First-principles data

[HSE06] monoclinic LaNiO3 [P21/m] (remark: the magnetic order is undecided): net moment = 0.20 μB per atom
[r2SCAN] tetragonal AgPH2 [I422]: energy of formation = 0.03 eV per atom
[r2SCAN+rVV10] rhombohedral As2Te3: density = 6.24 g/cm³, energy above competing phases = 17 meV/atom, cohesive energy = 2.72 eV/atom [experiment: As2Te3 (C2/m): cohesive energy 2.64 eV per atom (heats of formation); As2Te3 (monoclinic, C2/m): density 6.25 g/cm³]
[r2SCAN] orthorhombic Li13Pd10H13 [Pmmm]: density = 5.21 g/cm³, energy above competing phases = 40 meV/atom, cohesive energy = 2.95 eV/atom, states at Fermi level = 0.12 per eV per atom
[r2SCAN] monoclinic Mo25As19 [Cm], (001) surface: surface energy = 0.99 J/m²
[r2SCAN] grossular garnet Ca3Al2Si3O12: energy of formation = -3.31 eV per atom [experiment: formation enthalpy -6640 kJ/mol (grossular, 298.15 K)]
[HSEsol] rhombohedral Mg12Zn12In2Te13Se13 [R3]: calculated band gap = 1.22 eV
[r2SCAN+rVV10] tetragonal RbAgF4 [I4/mcm]: net moment = 0.00 μB per atom
[r2SCAN+rVV10] monoclinic Ba2PbTeO6 [C2/m]: bulk modulus = 114 GPa
[r2SCAN] monoclinic Ba6Ge14OsSi9O54 [Pm]: net moment = 0.00 μB per atom
[r2SCAN+rVV10] magnesite (MgCO3) [R-3c]: volume = 9.2 Å³ per atom [experiment: volume 9.32 Å³/atom (diffraction)]
[r2SCAN] SrY3Si4 [Pmmn], no spin: volume = 23.1 Å³ per atom
[r2SCAN] LaMgSiO4F [C2/c]: density = 4.68 g/cm³, energy above competing phases = -8 meV/atom, cohesive energy = 6.33 eV/atom
[r2SCAN] hexagonal Co3Ni5 [P-6m2]: shear modulus = 98 GPa, Young's modulus = 257 GPa
[r2SCAN+rVV10] triclinic Si4O5(BO3)2 [P1]: net moment = 0.00 μB per atom
[r2SCAN] CsTh5Rh16Ge10As4 [P4/mmm]: shear modulus = 61 GPa, Young's modulus = 155 GPa
[r2SCAN] cubic Ba4Zn3Al4Si16 [P-43n]: calculated band gap = 0.00 eV
[r2SCAN+D4] monoclinic Au5Bi2Sb4 [C2/c], (021) surface: work function = 4.46 eV
[r2SCAN+rVV10] tetragonal NaAlTe2 [I4/mcm]: density = 4.42 g/cm³, energy above competing phases = -5 meV/atom, cohesive energy = 3.28 eV/atom
[r2SCAN+rVV10] trigonal Hg2PdAu2F18 [P-3]: density = 6.53 g/cm³, energy above competing phases = 16 meV/atom, cohesive energy = 2.59 eV/atom
[r2SCAN] NiPt2SnSb2 [P63/mmc]: density = 11.58 g/cm³, energy above competing phases = 23 meV/atom, cohesive energy = 4.51 eV/atom, states at Fermi level = 0.45 per eV per atom
[r2SCAN+rVV10] monoclinic NaV3O8 [P21/m]: density = 3.32 g/cm³, energy above competing phases = 26 meV/atom, cohesive energy = 5.73 eV/atom
[r2SCAN] cubic Ba8Lu3HfTa4O24 [Pm-3m]: volume = 14.6 Å³ per atom
[r2SCAN+rVV10] wolframite-type MgMoO4: bulk modulus = 148 GPa
[PBEsol] trigonal KTh2Te2Se [P-3m1], (0001) surface: surface energy = 0.40 J/m²
[r2SCAN] hexagonal Ti3TaAl2 [P-6m2]: shear modulus = 81 GPa, Young's modulus = 204 GPa
[r2SCAN+rVV10] Li2TaNbO4 [Pm]: density = 7.47 g/cm³, energy above competing phases = 161 meV/atom, cohesive energy = 6.20 eV/atom
[r2SCAN] orthorhombic TbPtGe [Pnma]: density = 12.15 g/cm³, energy above competing phases = 9 meV/atom, states at Fermi level = 0.41 per eV per atom
[HSE06] rhombohedral CdGa2Se4 [R3]: calculated least direct gap = 2.36 eV, calculated band gap with spin-orbit coupling = 2.24 eV [experiment: CdGa2Se4 (I-4): smallest direct gap 2.5 eV (photoconductivity), band gap 2.43 eV (single crystal, photoelectric measurements)]
[HSE06] stannite-type Cu2ZnGeTe4: calculated band gap = 0.38 eV
[r2SCAN] orthorhombic Cu4Te5Se [Pmmn]: shear modulus = 14 GPa, Young's modulus = 38 GPa
[r2SCAN+rVV10] Mg2HfSn2Se8 [P212121]: volume = 25.7 Å³ per atom